With vdW-DF3-opt2, we obtain for orthorhombic Mg3Y6Cu2Ni in Cmmm (+1% (010) biaxial strain) an electronic DOS in a window of about ±0.4 eV centered on the Fermi energy of 0.863 states/eV per atom. Calculations on C54-TiSi2 with SCAN yield an electronic DOS in a window of about ±0.4 eV centered on the Fermi energy of 0.347 states/eV per atom. With r2SCAN+D3(BJ), we obtain for monoclinic TaNbPt2S6Se2 in Cm an electronic DOS in a window of about ±0.4 eV centered on the Fermi energy of 0.406 states/eV per atom, a largest normal-mode wavenumber at the simulation cell's Brillouin-zone center of 414.8 cm⁻¹ and an energy of mixing ΔE_mix (reference states: NbPtS3Se and TaPtS3Se, both in space group Pm) of -0.378 meV atom⁻¹. With WC, we obtain for HfTaSi in P4/nmm an electronic DOS in a window of about ±0.4 eV centered on the Fermi energy of 0.434 states/eV per atom. With optB88-vdW, we obtain for Ag5AuZn4 in C2 an electronic DOS in a window of about ±0.4 eV centered on the Fermi energy of 0.251 states/eV per atom. With MS0, we obtain for Ca6Mg3AgAu2 in Cmmm an electronic DOS in a window of about ±0.4 eV centered on the Fermi energy of 0.699 states/eV per atom. With HSE06 hybrid DFT, we obtain for orthorhombic Sn2Sb3As3 in Fmm2 an electronic DOS in a window of about ±0.4 eV centered on the Fermi energy of 0.341 states/eV per atom and a largest normal-mode wavenumber at the simulation cell's Brillouin-zone center of 188.1 cm⁻¹. With PBEsol+SOC, we obtain for MnGa4 in Im-3m (-1% biaxial strain in the (111) plane) an electronic DOS in a window of about ±0.4 eV centered on the Fermi energy of 0.413 states/eV per atom, a maximum atom-resolved spin moment of 1.094 Bohr magnetons and a maximum magnitude of the site-projected orbital moment of 0.004 Bohr magnetons. As measured, unstrained MnGa4 (cubic PtHg4 type, Im-3m) has an ordered moment of 0.8 μB (for Mn, 1.5 K, neutron powder diffraction).